PET-MAD-S 1.6 (machine-learned potential) gives IrSiTe [#14] a bulk modulus K of 136 GPa.
r²SCAN+rVV10 gives CoK₂F₂Br₂ [#12] (biaxially strained by +1% in the (001) plane) a magnetic moment per atom of 0.43 μB per atom.
DFT (r2SCAN) predicts that CeAg₂CsCl₆ [#146] (lattice parameters set to CsNa₂CeCl₆ values) has a computed band gap E_g of 1.19 eV.
hybrid DFT (HSE06) gives NbCaNO₂ [#108] (lattice parameters set to SrNbNO₂ values) a mean nearest-neighbour distance of 2.014 angstrom and a mean bond length between the Ca site and its 8 nearest neighbours of 2.730 angstrom.
hybrid DFT (HSE06) predicts that NbZrAs [#139] ((001)-plane biaxial strain: +1.6%, cell clamped out of plane) has a lowest zone-center optical phonon frequency (negative if imaginary) of 112.7 cm^-1.
DFT (r2SCAN) predicts that zinc telluride [#59] (remark: without LO-TO splitting) has a top zone-centre optical mode of 201 cm^-1. As measured, ZnTe (zinc blende, F-43m) has a highest zone-centre phonon of 177 cm⁻¹ (single crystal, 300 K, off-resonance Raman).
WC gives InIrTiCa [#216] a computed lowest direct bandgap of 1.159 eV.
MS2 predicts that Ta3Ir2In3 [P-62m] has an atomic volume of 17.9 Å³/atom.
rVV10 gives hafnium molybdate [#164] (biaxially strained by -1.2% in the (0001) plane) a strain-induced change in total energy of 1.533 meV per atom and an average in-plane stress (σ_xx + σ_yy)/2 (tensile > 0) of -1.273 GPa.
DFT (r2SCAN) gives ZnCa₂O₃ [#12] a crystal density of 4.349 g/cm³, a mean nearest-neighbour distance of 2.257 angstrom, a unit-cell edge length a of 5.674 angstrom, a b lattice parameter of 9.848 angstrom, a c lattice constant of 5.614 angstrom and a conventional unit cell angle β of 109.6 °.
DFT (r2SCAN) gives In2Ga4PSb5 [P3m1] a lowest zone-center optical phonon frequency (negative if imaginary) of 27.63 cm^-1.
DFT (r2SCAN) predicts that L12 NbZn3 [Pm-3m] has a lowest zone-center optical phonon frequency (negative if imaginary) of 147.9 cm^-1.
DFT (r2SCAN) gives LaCoGa5 [P4/mmm] a ΔH_f of -0.40 eV per atom.
DFT (PBEsol) gives Ti2Nb4C3 [P-3m1] a lowest zone-center optical phonon frequency (negative if imaginary) of -63.21 cm^-1.
TASK predicts that NaTe [#194] has a density of electronic states g(E) within roughly 0.4 eV on either side of the Fermi level of 0.410 states/eV per atom.
DFT (PBEsol) predicts that CrMnTaS₆ [#8] (remark: doubtful: it includes the strain energy of another functional's geometry) has a ΔH_f of -0.88 eV per atom.
mBEEF gives Al4Sn [I4/m] a density of electronic states g(E) within roughly 0.2 eV on either side of the Fermi level of 0.414 states/eV per atom.
GW (G0W0 from r²SCAN) gives Ga2AlBP4 [P-42m] (on the lattice of Ga2AlBAs4) a computed lowest direct bandgap of 2.053 eV.
DFT (PBEsol) gives ordered Cu₂SnSTe₁.₅Se₀.₅ [#1] an atomic volume of 24.1 Å³/atom.
HSE06+D3(BJ) predicts that Sn2SiGeSe8 [P-1] has an atomic volume of 22.7 Å³/atom.
vdW-DF3-opt1 gives Au₂Pt₂Mo [#164] (+1% uniaxial deformation along [1-100]) an atomic volume of 16.1 Å³/atom.
DFT (r2SCAN) predicts that K2HfH6 [P-62m] (+1% biaxial strain in the (0001) plane) has an atomic volume of 12.7 Å³/atom.
MGGAC gives antifluorite rubidium(I) oxide [#225] a computed band gap E_g of 2.06 eV.
DFT (PBEsol) gives MnYSi [#129] an atomic volume of 17.7 Å³/atom.
PET-MAD-S 1.6 (machine-learned potential) predicts that Sr2Au [Pnnm] (+2.4% biaxial strain in the (010) plane, other dimensions held) (remark: without LO-TO splitting) has a top zone-centre optical mode of 118 cm^-1.
MACE-MPA-0 (machine-learned potential) gives TiBa₃S₄O [#160] a lowest zone-center optical phonon frequency (negative if imaginary) of 35.65 cm^-1.
hybrid DFT (HSE06) predicts that GaAl₃N₂AsP [#8] has a computed band gap E_g of 0.00 eV.
r²SCAN+SOC gives ordered Ti₃Mo₁.₅W₀.₅Al [#107] a ΔH_f of -0.22 eV per atom.
DFT (r2SCAN) predicts that AgAl3As2Te2 [P-4m2] (-1.6% biaxial strain in the (100) plane) has a computed lowest direct bandgap of 1.072 eV.
DFT (PBEsol) predicts that MoVZr [#156] (remark: without LO-TO splitting) has a top zone-centre optical mode of 220 cm^-1.
MACE-MPA-0 (machine-learned potential) gives Ag4Al4S5O3 [P1] a polycrystalline transverse sound velocity of 2.060 km/s and a θ_D from the mean sound velocity of 258.9 K.
TM predicts that CuNiZrSi₂ [#119] has an atomic volume of 13.7 Å³/atom.